Simulation summary

Within GGA-PBEsol, the (110) surface of CoNiSnSi (space group P4mm) (thickness t = 9.1 Å) is found to have a work function of 4.60 eV.
NbCoPb (space group F-43m) was studied in GGA-PBEsol (remark: doubtful), where its mean electronic relative permittivity equals 25.48.
A (11-20)-oriented film of BeSiP2 (with a thickness of about 11 Å, orientation given in the ordered crystal's own axes) was studied in GGA-PBEsol, where its electron affinity equals 5.15 eV.
Within PET-MAD-S 1.6 (machine-learned potential), neutral V_Cu (next to 8 Al, 5 Cu and 1 Ir) in IrCu5Al6 (space group Pmmm) (24-atom cell, μ_i = μ_i(pure element)) is found to have a defect formation energy of 0.09 eV.
Within r²SCAN, Co3Pd (space group Imm2) is found to have a net moment of 1.45 μB/atom.
Hf3Sn3N8 (space group R-3m) was studied in GGA-PBEsol (remark: doubtful: the gap is so narrow that the bands may be crossed or inverted), where its theoretical band gap equals 0.12 eV.
Hf_La in B2 LaHg (site fraction 1/16) was studied in rSCAN (remark: doubtful: it includes the strain energy of another functional's geometry), where its substitution energy equals 1.88 eV.
Within GGA-PBEsol, KYF4 (space group R-3m) is found to have a lowest optical phonon at the zone centre (negative if imaginary) of 88.93 cm⁻¹.
Ca2Au2Pb (space group P4/mbm) was studied in GGA-PBEsol, where its lattice constant a equals 7.918 Å, its lattice constant c equals 3.858 Å, its density equals 9.354 g/cm³, its mean distance to the nearest neighbour equals 2.931 Å and its shortest distance between two atoms equals 2.782 Å. In the lab, it shows a = 8.038, c = 3.825 Å (293 K, diffraction).
Within LDA, As_Ge (next to 1 Si and 3 Sn) in Si2GeSn (space group P3m1) (site fraction 1/8) is found to have a lattice constant a of 4.039 Å, a lattice constant c of 13.29 Å, a mean distance from the doped site to its 4 nearest neighbours of 2.557 Å and a change in volume per atom of 0.097 %.
Within r²SCAN, Mg3As2P4 (space group P-43m) is found to have a lattice constant a of 5.866 Å, a density of 2.852 g/cm³, a mean distance to the nearest neighbour of 2.522 Å and a mean distance from Mg to its 4 nearest neighbours of 2.558 Å.
Within GGA-PBE, the (11-20) surface of SrMgSeTe (space group R3m) (thickness t = 6.5 Å) is found to have an electron affinity of 2.51 eV.
In2AsP (space group P3m1) was studied in mBJ, where its theoretical widest gap near the Fermi level equals 0.997 eV and its theoretical gap between filled and empty levels equals 0.997 eV.
A sheet of Pd2TeSe3 (space group P21) (1 layer) was studied in r²SCAN (remark: doubtful: it includes the strain energy of another functional's geometry), where its cleavage energy equals 0.04 J/m2.
The (101) surface of Zr2Rh (space group I4/mcm) (8.4 Å film) was studied in GGA-PBEsol, where its density of states within about 0.2 eV of the Fermi level equals 1.239 states/eV per atom.
Mg substituting for Cd (site 1 of 2) in Cd2ZnS3 (space group P3m1) (1 in 8) was studied in GGA-PBE, where its substitution energy equals -1.58 eV.
The (010) surface of ZrTiS4 (space group P21/m) (3.7 Å film) was studied in HSE, where its electron affinity equals 4.60 eV.
Neutral V_Ga (site 2 of 3) in Ga3AlN4 (space group P3m1) (32-atom supercell) was studied in WC (remark: doubtful: the moment doesn't fit the electron count, so bands are partly filled on this k-mesh), where its net spin moment of the cell equals 2.845 μB and its largest spin moment on one atom equals 0.575 μB.
GeCrTe3 (space group R-3) was studied in GGA-PBEsol, where its net moment equals 0.60 μB/atom. Experiment gives it a saturation moment per atom of 0.6 μB (layered van der Waals honeycomb, single crystal, 2 K, isothermal magnetization).
Within GGA-PBE, Ga2B2Sb3P (space group Fmm2) is found to have a density of 5.387 g/cm³, a mean distance to the nearest neighbour of 2.249 Å, a lattice constant a of 7.732 Å, a lattice constant b of 7.835 Å, a lattice constant c of 11.34 Å and a mean distance from P to its 4 nearest neighbours of 2.201 Å.
A neutral Zn vacancy (site 1 of 4) in MgZn4O5 (space group R3m) (30-atom cell) was studied in GGA-PBEsol, where its mean outward shift of the defect site's first shell of neighbours equals 0.216 Å and its largest shift of a host atom equals 0.235 Å.
The (001) surface of rock-salt ZrC (thickness t = 4.7 Å) was studied in LDA, where its work function equals 3.46 eV. Measurements on ZrC (Fm-3m) find a work function of 3.8 eV.
Within GGA-PBEsol, a neutral N vacancy in MoN (space group P63/mmc) (32-atom cell, Mo-rich) is found to have a defect formation energy of 0.43 eV.
The (11-20) surface of 4H-ZnS (space group P63mc) (9.6 Å film) was studied in HSE06@PBE, where its theoretical smallest direct gap equals 3.590 eV. Measurements on bulk ZnS (4H, P63mc) find a band gap of 3.85 eV.